Within DFT-PBEsol, MgTi2Ta (Cmmm) is found to have a DOS near EF (about ±0.2 eV) of 1.179 states/eV per atom, a mean Fermi velocity ⟨vF⟩ of 2.501 10⁵ m/s, a GH of 38.80 GPa, an isotropic Young's modulus in the Voigt–Reuss–Hill (VRH) scheme of 102.7 GPa, a Drude plasma energy ħω_p averaged over directions of 3.995 eV and a direction-averaged ρλ of 10.62 10⁻¹⁶ Ω m². Within DFT-PBEsol, SrHgAsH (P3m1, No. 156) (remark: doubtful) is found to have a low-frequency dielectric constant of 26.1. Within DFT (r2SCAN), orthorhombic perovskite BiInO3 (Pna2_1, No. 33) (+2.4% isotropic strain within the (001) plane) is found to have an average volume per atom of 14.4 Å3/atom. Experimentally, unstrained BiInO3 (Pna21) has a volume of 13.99 Å³/atom (diffraction). AlScZr2 (Pmm2) was studied in SCAN, where its computed band gap Eg equals 0.00 eV. Within MACE-MPA-0 (machine-learned potential), PbSnSSe (Cm, No. 8) is found to have a softest optical mode frequency at q = 0 (negative if unstable) of 34.97 cm-1. SiC (Cmmm, No. 65) (under 6 GPa pressure) was studied in PBEsol+D3(BJ), where its average volume per atom equals 13.6 Å3/atom. As measured, SiC (R3m) at ambient pressure has a volume of 10.33 Å³/atom (diffraction). Within DFT-PBEsol, Sc2In3AlN6 (C2/m, No. 12) (remark: without LO-TO splitting) is found to have a highest-frequency Γ mode without LO–TO splitting of 622 cm-1. YPd2ZnGa2 (P-3m1, No. 164) was studied in r²SCAN-L, where its enthalpy of formation equals -0.66 eV atom⁻¹. Sc6TaNbO2 (Fm-3m, No. 225) was studied in hybrid DFT (HSE06), where its DOS near EF (about ±0.2 eV) equals 0.975 states/eV per atom. Within HISS+SOC, HfTiN2S (I4mm, No. 107) is found to have an average volume per atom of 18.0 Å3/atom. Ga2BP3 (P3m1, No. 156) was studied in DFT (r2SCAN), where its a equals 3.647 angstrom, its length of lattice vector c equals 9.030 angstrom, its density ρ equals 3.882 g/cm^3, its average nearest-neighbor distance equals 2.162 angstrom, its smallest first-neighbour distance of phosphorus equals 1.960 angstrom and its longest P bond length in the first coordination shell equals 2.348 angstrom. Within sX-LDA, Ge2SeTe (R3m) is found to have a computed band gap Eg of 0.32 eV. Zr2SSe2Te (Cm) (-0.5% uniaxial strain along [010]) was studied in r²SCAN+D3(BJ), where its softest optical mode frequency at q = 0 (negative if unstable) equals 64.38 cm-1. Within DFT-PBEsol, MnRhTe (F-43m) is found to have an elastic modulus C12 of 114.3 GPa, an elastic modulus C44 of 33.16 GPa, a largest atomic spin magnetic moment of 3.793 μB, a Hill-averaged Poisson ratio of 0.400, a polycrystalline longitudinal sound velocity of 4.399 km s⁻¹ and a transverse elastic wave velocity in the polycrystal of 1.797 km s⁻¹. Lu3ScB8 (P6/mmm, No. 191) was studied in HISS, where its bulk elastic modulus equals 194 GPa. Hf2TaSe3Te3 (P3m1) (-1.5% biaxial strain in the (0001) plane) was studied in DFT (LDA), where its DOS near EF (about ±0.2 eV) equals 0.444 states/eV per atom. CaPtAs (P-6m2, No. 187) was studied in rSCAN, where its average volume per atom equals 21.4 Å3/atom. Within HSE06+BSE, TiGe2O6 (P-31m, No. 162) is found to have a binding energy of the lowest Q = 0 exciton of 0.727 eV, a lowest bright exciton energy of 3.507 eV and a n(589 nm) with excitonic effects of 2.347. Within SG4, Sr4SnTe5 (I4/mmm) (-0.75% uniaxial strain along [001]) is found to have a strain energy of 0.610 meV/atom and a uniaxial stress σ (positive in tension) of -0.716 GPa. Within mBJ, MgLaAuP2 (P3m1) is found to have a direction-averaged hole mass mh (harmonic mean) of 0.419 m_e. Sr2CrNbO6 (C2/m) (+2% uniaxial strain along [010]) was studied in CAM-B3LYP (remark: not the ground state), where its magnetic moment per atom equals 0.30 μ_B/atom. Within DFT (r2SCAN), Cu2SnGeP4 (I-4, No. 82) is found to have a DOS near EF (about ±0.2 eV) of 0.483 states/eV per atom. Within DFT (LDA), ScGaAl2N4 (Pm, No. 6) is found to have a direction-averaged hole mass mh (harmonic mean) of 2.740 m_e. Ca2MgS3 (P-3m1, No. 164) was studied in DFT (LDA), where its enthalpy of formation equals -2.24 eV atom⁻¹.